[DFT-r2SCAN] Gd8C8Br3 (Pmm2): ΔEf = -0.78 eV atom⁻¹
[Slack's formula on r2SCAN's elastic constants] LiBeN (P2₁3, cubic): κ_lat at 300 K from Slack's equation = 32.2 W/m·K
[DFT-PBE] Sc₂WB₆ (P6₃/mmc, hexagonal): net spin moment = 0.00 μ_B/atom
[DFT-r2SCAN] MnNiH (P4/mmm, tetragonal): calculated density = 7.18 g/cm³, E_coh = 3.55 eV atom⁻¹, DOS(EF) = 0.312 per eV per atom
[DFT-r2SCAN] Eu2SiS4 (P21): average volume per atom = 23.8 Å³/atom [observed: Eu2SiS4 (P21/m): volume = 23.93 Å³/atom (100 K, diffraction)]
[HSE06+D3] MnFe₂O₂F₄ (P4₂/mnm, tetragonal): largest atomic magnetic moment = 4.06 μ_B, magnetization = 0.00 T
[r2SCAN+rVV10] TlMn3O6 (C2/m): average volume per atom = 14.0 Å³/atom
[r2SCAN+rVV10] Li₂PtI₆ (R3̄, rhombohedral): calculated density = 5.65 g/cm³, decomposition energy (negative if stable) = -24 meV atom⁻¹, E_coh = 2.73 eV atom⁻¹
[r2SCAN+U] Sr7V2O11 (I4/mmm): ΔEf = -3.01 eV atom⁻¹
[DFT-r2SCAN] Mn3HgB (Pm-3m): ΔEf = -0.06 eV atom⁻¹
[DFT-PBEsol] Co₃NiBeB₃ (Pm, monoclinic): calculated density = 7.40 g/cm³, DOS(EF) = 0.11 per eV per atom
[DFT-r2SCAN] Rb2TlAgBr6 (Fm-3m): average volume per atom = 34.0 Å³/atom